First-principles data

[r²SCAN+rVV10] ZnTi4Se8I (space group R3m): shear modulus = 9 GPa, Young's modulus = 24 GPa
[r2SCAN meta-GGA] Sm2YAu3Sb4 (space group I-42d): shear modulus = 43 GPa, Young's modulus = 110 GPa
[r²SCAN+U] Ni8Co3Mn3O16 (space group C2/m): shear modulus = 87 GPa, Young's modulus = 225 GPa
[r2SCAN meta-GGA] titanium(IV) oxide (TiO2) (space group I4/m): shear modulus = 60 GPa, Young's modulus = 157 GPa; vs experiment: TiO2 (P42/mnm): shear modulus = 111.6 GPa (Hill average of measured elastic constants); TiO2 (phase not stated): Young's modulus = 280 GPa (typical, dense ceramic)
[r2SCAN meta-GGA] BaSrCaH4Br2 (space group P4/nmm): shear modulus = 21 GPa, Young's modulus = 52 GPa
[r2SCAN meta-GGA] Zr4Ta9C11 (space group P-3m1): shear modulus = 184 GPa, Young's modulus = 454 GPa
[r2SCAN meta-GGA] MoRhB4 (space group Pmma): shear modulus = 202 GPa, Young's modulus = 491 GPa
[r2SCAN meta-GGA] Sc3SbSe2 (space group C2/c): shear modulus = 46 GPa, Young's modulus = 116 GPa
[r2SCAN meta-GGA] TlIn3P4 (space group P-43m): shear modulus = 33 GPa, Young's modulus = 84 GPa
[r2SCAN meta-GGA] NaTaN2 (space group Pna2_1): shear modulus = 39 GPa, Young's modulus = 98 GPa
[r2SCAN meta-GGA] NaLiAl2TiSi3O12 (space group P21): shear modulus = 32 GPa, Young's modulus = 83 GPa
[r2SCAN meta-GGA] SrLa2O4 (space group I-42d): shear modulus = 30 GPa, Young's modulus = 83 GPa
[r2SCAN meta-GGA] Cu3Al10Se17 (space group C2): shear modulus = 23 GPa, Young's modulus = 60 GPa
[r2SCAN meta-GGA] KSc17Se25 (space group P1): shear modulus = 16 GPa, Young's modulus = 39 GPa
[r2SCAN meta-GGA] Ti3NbO6 (space group R3): shear modulus = 73 GPa, Young's modulus = 198 GPa
[r²SCAN+D4] YCuThTe4 (space group P2/m): shear modulus = 14 GPa, Young's modulus = 36 GPa
[DFT (PBEsol)] PdPt3Bi4 (space group P-3m1): shear modulus = 31 GPa, Young's modulus = 86 GPa
[r²SCAN+rVV10] Be7P3ON9 (space group Pmm2): shear modulus = 195 GPa, Young's modulus = 458 GPa
[DFT (PBEsol)] Mg5Si3 (space group P63/m): shear modulus = 38 GPa, Young's modulus = 96 GPa
[r2SCAN meta-GGA] BaNdAlO4 (space group P2_12_12_1): shear modulus = 63 GPa, Young's modulus = 160 GPa
[r2SCAN meta-GGA] La2Pt4In3 (space group Cmce): shear modulus = 32 GPa, Young's modulus = 88 GPa
[r2SCAN meta-GGA] Ti3IrO (space group Cmcm): shear modulus = 95 GPa, Young's modulus = 248 GPa
[r²SCAN+U] RbSrBiF6 (space group Cm): shear modulus = 22 GPa, Young's modulus = 58 GPa
[r2SCAN meta-GGA] TiSi2N4 (space group P-3m1): shear modulus = 79 GPa, Young's modulus = 189 GPa
[r2SCAN meta-GGA] Ba3Mg4Si4 (space group Immm): shear modulus = 34 GPa, Young's modulus = 83 GPa
[r2SCAN meta-GGA] CsBa7Ir12O36(O2) (space group R3): shear modulus = 48 GPa, Young's modulus = 125 GPa
[r2SCAN meta-GGA] TbCo2As2 (space group I4/mmm): shear modulus = 73 GPa, Young's modulus = 186 GPa
[r2SCAN meta-GGA] Zn5Se4S (space group R3m): shear modulus = 31 GPa, Young's modulus = 81 GPa